Calculated properties

Task: estimate the BEEF-vdW result for trigonal NaCuMnTeSe (P3m1, No. 156) ((2+2) SL).
Answer: cell volume per atom 24.1 Å^3/atom

Task: estimate the PBEsol result for tetragonal Sr2Pd4ZnGe3 (P-4m2, No. 115).
Answer: cell volume per atom 19.2 Å^3/atom

Q: What does PET-MAD-S 1.6 (machine-learned potential) give for tetragonal SrLaAu4Sn4 (P4/nmm, No. 129) ((2+2) SL)?
A: The cell volume per atom is 24.7 Å^3/atom.

Q: What does PBEsol+D3 give for 2H-silver gallate?
A: The cell volume per atom is 11.9 Å^3/atom.
In experiments on AgGaO2 (Pna21), the volume is 13.59 Å³/atom (293 K, diffraction).